Calculated properties

At the optB88-vdW//rev-vdW-DF2 level, *RhCl(CO)2 + *Al → *Rh(CO)2 + *AlCl on Rh(100) (remark: the same calculation in rev-vdW-DF2 missed its lab check) shows an activation barrier from the separately adsorbed reactants of 0.15 eV.
According to G0W0@ωB97X-D3(BJ)//ωB97X-D3(BJ), gaseous LaHEt2 (name: diethylhydridolanthanum) (remark: not checked against measurements) has a binding energy of occupied level 7 (counted from the highest, with levels of like energy grouped) of 19.5 eV, a binding energy of occupied level 8 (counted from the highest, with levels of like energy grouped) of 23.4 eV and a binding energy of occupied level 9 (counted from the highest, with levels of like energy grouped) of 25.2 eV.
According to r²SCAN+rVV10, interstitial Ta (Ta_i) in Bi3SbTe6 in R-3m (chemically ordered alloy) (remark: this charge state isn't settled) has a distance from the Ta atom to its nearest neighbour, Te (charge +3) of 2.69 Å and a distance from the Ta atom to its nearest neighbour, Te (charge +2) of 2.76 Å.
At the HSE level, a Si vacancy near the interface of HfO2/SiO2 on Si(110) (2.8 Å into the Si from interface 1, the upper (110) face of Si against SiO2, at a site bonded to 4 Si) (remark: one site in one model; one charge is only metastable; this method missed its lab check) shows a transition level above valence band of Si (-1/-2) of 1.17 eV, a transition level below conduction band of Si (-1/-2) of -0.04 eV, a transition level above valence band of amorphous SiO2 (-1/-2) of 4.71 eV, a transition level below conduction band of amorphous SiO2 (-1/-2) of 2.76 eV, a transition level above valence band of amorphous HfO2 (-1/-2) of 4.03 eV and a transition level below conduction band of amorphous HfO2 (-1/-2) of 1.53 eV.
At the ωB97M-V/SMD//B3LYP-D4 with 12 explicit outer waters and a learned potential's vibrations level, the aqueous conversion of [Hg(SO4)2(H2O)4]²⁻ (octahedral, singlet, ligand bound by 2 sulfuryl O) to [Hg(SO4)2(H2O)3]²⁻ (square pyramidal, singlet, ligand bound by 2 sulfuryl O) (balanced by liquid water; ligand, in any protonation state: sulfate) (remark: not checked against measurements; unsure by about 10 kJ/mol) shows a standard Gibbs energy change at 25 °C of 3.0 kJ/mol.
At the LDA on rescaled PBEsol geometries level, the (523) surface of W in Im-3m (unreconstructed, vicinal to (211)) (remark: not checked against measurements) shows a work function of 4.65 eV. Measurements on W (Im-3m) find a work function of 4.55 eV (experimental value from the review of Kawano).
According to rev-vdW-DF2, SiH3N(CH3)2 adsorbed on Ni-terminated δ-Ni2Si(100) (axes b < a < c) precovered with 3.8 N(CH3)2 per nm² (1.05 nm² of surface per periodic cell) (remark: a rough estimate, and no saddle; the path's top lies elsewhere) has an energy to press the molecule through the layer, relative to the gas of 0.40 eV.
At the r²SCAN level, fcc Ir Σ3(112)[1-10] symmetrical tilt grain boundary with Mg solute (one impurity atom per 0.72 nm²) (remark: this method missed its lab check) shows a segregation energy from a substitutional site in bulk Ir (negative if bound) (most stable site) of -0.09 eV.
According to RPBE//rev-vdW-DF2, adsorbed CuCl splitting into Cu* and Cl* on the Al-terminated θ-CuAl2 (001) facet precovered with 5.5 Cu per nm² (1.46 nm² of surface per periodic cell) (remark: an adsorbed state may be short-lived; the layer has a lower arrangement that the search missed; the surface itself rearranges; the layer rearranges into a lower form than its reference; a lower path, on which other bonds change too, may exist) has an activation barrier from the adsorbed reactant of 0.22 eV.
At the TASK level, an N vacancy near the interface of amorphous Al2O3 on amorphous Si3N4 (4.1 Å into the amorphous Si3N4 from interface 2, at a site bonded to 2 Si) (remark: one site in one model; the same calculation in HSE06 missed its lab check) shows an effective correlation energy U (charge 0) of 0.65 eV.
According to PBEsol on r²SCAN geometries, vanadium-site Re (Re_V) in VN in P-6m2 (element-rich limits at μi = μi(pure element) or where a vacancy formation energy reaches zero, other compounds neglected) (remark: not checked against measurements) has a solution energy (V-rich, Re from bulk Re) of 2.06 eV and a solution energy (N-rich, Re from bulk Re) of -0.69 eV.
At the HSE level, Be on In's site in bixbyite In2O3 in Ia-3 (charge 0, spin 1/2, on the In site with 6 O at a mean 2.19 Å, about C1 symmetry, nucleus: In with 6 O at 2.18 to 2.20 Å, 3.7 Å from the atom with the most spin) (remark: a lower, rearranged state exists) shows a quadrupole coupling eQVzz/h of ¹¹⁵In of 151 MHz, a field-gradient asymmetry η of 0.16, a net spin on the atom (in its Voronoi cell) of -0.001 electrons, a net s spin on the atom (in its PAW sphere) of -0.001 electrons and a net p spin on the atom (in its PAW sphere) of -0.001 electrons.
According to r²SCAN+rVV10, the band of the rock of CH3 bonded to Si (mixed with the antisymmetric Si-C stretch of CH3 bonded to Si; motion of the slab's own bonds; the 3rd highest in wavenumber of 3 such; 2 modes per cell) at the reacting site after the step O-H* + SiMe3(NMe2) → O-SiMe3* + HNMe2 on α-quartz SiO2(10-10) surface with 7.6 vicinal silanols/nm² (cell covering 1.3 square nanometres) (remark: such values missed their lab check in r2SCAN+rVV10; the product may have lower forms; less sure, as it couples to atoms that were held) has a harmonic wavenumber (intensity-weighted mean) of 686 cm-1 and a harmonic wavenumber with D in place of H of 535 cm-1.
According to r²SCAN, Be on Si's site next to Mg on Si's site in 4H-SiC in P63mc (in its lowest form at each charge) (remark: the spin is unsure; not checked against measurements) has a lowest principal value of the elastic dipole (positive if it expands the crystal) (charge -1, Fermi level at the valence band top) of -2.5 eV, a middle principal value of the elastic dipole (positive if it expands the crystal) (charge -1, Fermi level at the valence band top) of 8.5 eV and a highest principal value of the elastic dipole (positive if it expands the crystal) (charge -1, Fermi level at the valence band top) of 18.4 eV.
At the PBEsol on r²SCAN geometries level, Zr-site Os (Os_Zr) in ZrB2 in P6/mmm (remark: not checked against measurements; may not be converged with the cell's size) shows a solution energy (against bulk Os and bulk Zr) of 5.16 eV.
At the rev-vdW-DF2 level, SiF3CH3(ads) → SiF2CH3(ads) + F(ads) on clean Si-terminated ZrSi2(021), axes c < a < b (remark: this method missed its lab check; DFT didn't follow the whole path) shows an activation barrier from the adsorbed reactant of 0.44 eV and an energy of the transition state relative to the gas-phase reactant of 0.16 eV.
According to r²SCAN-D4//ωB97X-D3(BJ), gas-phase DEA of NbCl5·py with loss of a neutral chlorine atom to give [NbCl4·py]⁻ (py: pyridine) (remark: not checked against measurements) has a thermochemical threshold energy at 0 K of 1.01 eV.
According to harmonic transition-state theory on optB88-vdW//rev-vdW-DF2, Mo(C6H6)2* → Mo(cyclo[CCHCHCHCHCH])(C6H6)* + H* on Mo(110) with 9.1 NH per nm² already adsorbed (1.75 nm² of surface per periodic cell) (remark: the same calculation in rev-vdW-DF2 missed its lab check on clean surfaces' barriers; the layer has a lower arrangement that the search missed; the barrier may be too high, as the path starts above the reactants' lowest state; the layer rearranges into a higher form than its reference, and a lower one may exist; any barrier to entering the layer is left out; may be too fast, as any rise to the separated fragments isn't counted) has a log10 of the reaction probability per collision from the gas (300 °C, if the layer doesn't block it) of -0.2.
According to one-shot HSE06 on r²SCAN+rVV10 orbitals and geometries, a free-standing (110) film of 6 cation layers cut from rutile (P42/mnm) TiO2 (2×1 cell, bare, doped with 2 La for Ti and 1 O vacancy per 38 Å² cell, dopants in the outermost cation layer) (remark: not checked against measurements; one-shot gaps come out too wide in this compound; the k-mesh can miss a band edge) has an electron affinity (face near the dopants) of 4.15 eV, an electron affinity (far face) of 4.37 eV and a calculated band gap (counting any surface states) of 3.96 eV.
At the transition-state theory on r²SCAN+rVV10 level, the reaction BH* → B* + H* (decomposition of an adsorbed fragment; the group's H moves to a surface Si atom that is two bonds from its site) bridging the two atoms of one dimer (Si and Si) on otherwise clean Si0.5Ge0.5(001)-2×1, strained to the lattice of Si (−2.0%) (2.36 nm² cell) (remark: this method missed its lab check on barriers; may be too high, as neighbouring dimers tilt alike at a saddle; one random arrangement of the alloy) shows a log10 of the rate constant of crossing the barrier in s⁻¹ (400 °C) of 1.7, a log10 of the rate constant of crossing the barrier in s⁻¹ (600 °C) of 4.4, a log10 of the rate constant of crossing the barrier in s⁻¹ (800 °C) of 6.0 and a log10 of the rate constant of crossing the barrier in s⁻¹ (1000 °C) of 7.2.
At the r²SCAN level, N on O's site next to Nb on Hf's site in monoclinic HfO2 in P21/c (charge 0, on the O site with 4 Hf at 2.14 to 2.25 Å) (remark: such values missed their lab check) shows an initial-state O 1s binding-energy shift from the perfect crystal (mean over 2 atoms 3.3 Å from the defect's centre) of -0.02 eV, an initial-state O 1s binding-energy shift from the perfect crystal (one atom 3.4 Å from the defect's centre) of -0.01 eV, an initial-state O 1s binding-energy shift from the perfect crystal (one atom 3.7 Å from the defect's centre) of -0.01 eV and an initial-state O 1s binding-energy shift from the perfect crystal (one atom 4.7 Å from the defect's centre) of -0.10 eV.
According to harmonic transition-state theory on RPBE//rev-vdW-DF2, the reaction SiH3OCH(CH3)2* → CH3CH(CH3)O* + SiH3* on Si/Ti-terminated Ti5Si3(0001) (remark: the program warned about an electronic state; the barrier may be too low, as DFT didn't follow the whole path; it probably has a faster way to split) has a log10 of the forward rate constant in s⁻¹ (200 °C) of 10.4, a log10 of the forward rate constant in s⁻¹ (300 °C) of 10.9, a log10 of the forward rate constant in s⁻¹ (400 °C) of 11.3, a log10 of the backward rate constant in s⁻¹ (300 °C, per site at unit coverages) of 2.3 and a log10 of the reaction probability per collision from the gas (300 °C) of 0.0.
According to r²SCAN + Kubo-Greenwood on PBEsol geometries, gallium atoms randomly occupying aluminum lattice sites in NiAl in Pm-3m (50% of Al sites, equivalent to 25.0 per 100 total lattice sites, no thermal vibrations, isotropic average) (remark: may be somewhat high, as the method gives the perfect crystal a resistivity too) has a residual resistivity of 1.8 μΩ cm and a residual resistivity per defect concentration of 0.072 μΩ cm per % of sites.
At the r²SCAN with semicore states level, an O atom (bonded to 2 In and 1 Ga at 1.85 to 2.15 Å) in amorphous InGaZnO_x (In/Ga/Zn molar ratio 3/2/1) (quenched sample no. 6, free of defects) (remark: such values missed their lab check; a learned potential made the glass) shows a quadrupole coupling C_Q of ¹⁷O of 5.32 MHz.
At the r²SCAN ΔSCF level, La-site Ge adjacent to La-site Si (Ge_La–Si_La) in hexagonal La2O3 in P-3m1 (charge 0, atom: Ge with 3 O at 1.90 to 2.11 Å, part of the defect) (remark: such values missed their lab check) shows a core-level Ge 2p binding-energy shift (relative to Ge on La's site at charge +1) of -1.29 eV, an initial-state part of the Ge 2p shift (relative to Ge on La's site at charge +1) of -1.05 eV and a final-state (screening) part of the Ge 2p shift (relative to Ge on La's site at charge +1) of -0.24 eV.
At the r²SCAN ΔSCF on r²SCAN+rVV10 geometries level, a Cl atom (bonded to Si, and to Ta of the surface; one of 3 alike) of intact adsorbed SiCl4 on bare cubic TaN(100), distorted (coverage 0.65 per nm²) (remark: not checked against measurements; the thin slab distorts; the surface is metastable, as it has a lower form; partly dissociated, with a bond stretched by over 18%; the slab is probably too thin, so it may be 0.4 eV off; at best metastable, as a reacted form is lower) shows a core-level Cl 2p3/2 binding-energy shift (relative to Cl bonded to Si in gaseous SiCl4, after adding the adsorbate-free surface's work function) of -4.11 eV, an initial-state part of the Cl 2p3/2 shift (relative to Cl bonded to Si in gaseous SiCl4, after adding the adsorbate-free surface's work function) of -1.40 eV and a final-state (screening) part of the Cl 2p3/2 shift (relative to Cl bonded to Si in gaseous SiCl4, after adding the adsorbate-free surface's work function) of -2.71 eV.
At the GGA-PBEsol level, interstitial Ni (Ni_i) in alpha-GaN (neutral charge state) (remark: rough, as an atom is too loosely held to be harmonic) shows an on-site force constant of Ni (softest direction) of 7.2 eV/Å², an on-site force constant of Ni (intermediate direction) of 18.4 eV/Å² and an on-site force constant of Ni (stiffest direction) of 21.6 eV/Å².
At the GGA-PBEsol level, a lone yttrium adatom on otherwise adsorbate-free β-Si3N4(0001) (remark: the same calculation in r2SCAN+rVV10 missed its lab check on barriers; the adatom is metastable, as it's lower once it enters or rearranges the surface; it may sink or react before it hops; the surface is metastable, as it has a lower form) shows a hopping diffusion barrier in the easiest direction of 2.077 eV.
At the TASK on r²SCAN geometries level, Ge-doped AlSb (F-43m, 2.7×10²⁰ cm⁻³, 1.56% of Sb sites substituted) (non-SOC calculation, ordered array of charge-neutral dopants, undoped r2SCAN+rVV10 cell parameters) (remark: not checked against measurements) shows an energy of the conduction valley at L relative to the band edge (undoped host) of 0.373 eV, a change on doping in the energy of the conduction valley at L relative to the band edge of -0.005 eV, an energy of the conduction valley at Γ relative to the band edge (undoped host) of 0.956 eV and a change on doping in the energy of the conduction valley at Γ relative to the band edge of -0.008 eV.
According to PBE0-D3(BJ)/SMD//B3LYP-D4, the aqueous cleavage of the Si-N bond of Si(NH2)(OH)2-NHSiH3 (a cluster model of silicon nitride) by HF with H3O⁺ (3 further explicit waters, etchant at 1 mol/L, its parts already together, associative path) (remark: this method missed its lab check; the change with temperature is unreliable; probably overstates the barrier, as another protonated group would leave first; rough, as its top isn't a saddle; ωB97M-V's Si-N barriers are far below those from measured etch rates) has a log10 of the Eyring rate per bond in s⁻¹ (80 °C, 1 mol/L of preassociated etchant) of 9.5.
At the HSE level, Zr-site Co (Co_Zr) in monoclinic ZrO2 in P2_1/c (charge +1, spin 2, about C1 symmetry, nucleus: O with 1 Co at 2.08 Å and 3 Zr at 2.11 to 2.23 Å, 2.08 Å from the atom with the most spin) (remark: a lower, rearranged state exists; the ground state is unsure) shows an isotropic ¹⁷O hyperfine coupling a of -15.7 MHz, an axial ¹⁷O hyperfine coupling b (A∥ = a + 2b) of -4.47 MHz, a quadrupole coupling eQVzz/h of ¹⁷O of -2.10 MHz, a field-gradient asymmetry η of 0.35, a net spin on the atom (in its Voronoi cell) of 0.101 electrons and a net s spin on the atom (in its PAW sphere) of 0.008 electrons.
At the r²SCAN level, a substitutional Si impurity adjacent to interstitial H (Si_Ge–H_i) in α-Ge (minimum-energy configuration at every charge state) shows a relaxation volume (charge -1, Fermi level at the valence band top) of 0.4 Å³, a relaxation volume (charge -1, Fermi level at the conduction band bottom) of -7.0 Å³, a slope of the formation energy with tensile biaxial strain in the (001) plane (charge -1, Fermi level at the valence band top) of -3 meV/%, a slope of the formation energy with tensile strain under uniaxial stress along [110] (charge -1, Fermi level at the valence band top, minimum over orientations) of -7 meV/% and a slope of the formation energy with tensile strain under uniaxial stress along [110] (charge -1, Fermi level at the valence band top, maximum over orientations) of 5 meV/%.